Calculated properties

Task: estimate the r2SCAN result for orthorhombic Ta3WRu [Cmcm, #63].
Answer: bandgap calculated with spin–orbit coupling (SOC) 0.00 eV

Task: estimate the r2SCAN result for monoclinic Mo3Ni2Pt4 [C2/m, #12].
Answer: bandgap calculated with spin–orbit coupling (SOC) 0.00 eV

Task: estimate the r2SCAN result for orthorhombic Ta13Mo3 [Amm2, #38].
Answer: bandgap calculated with spin–orbit coupling (SOC) 0.00 eV

Task: estimate the r2SCAN result for cubic TiMnFeSn [F-43m, #216].
Answer: bandgap calculated with spin–orbit coupling (SOC) 0.00 eV

Q: What does HSE06 give for triclinic Li4FeSbPo2O12 [P1, #1]?
A: The bandgap calculated with spin–orbit coupling (SOC) is 1.76 eV.

Task: estimate the r2SCAN result for hexagonal ZrSn2 [P6222, #180].
Answer: bandgap calculated with spin–orbit coupling (SOC) 0.00 eV

Task: estimate the r²SCAN+rVV10 result for Cs4CuSb2Cl12 layered double perovskite.
Answer: bandgap calculated with spin–orbit coupling (SOC) 0.46 eV
Measurements on it find a band gap of 1.0 eV (monoclinic layered vacancy-ordered perovskite, UV-Vis spectroscopy).

Q: What does r²SCAN+U give for BiMnCr2O8 [Cmmm]?
A: The bandgap calculated with spin–orbit coupling (SOC) is 0.00 eV.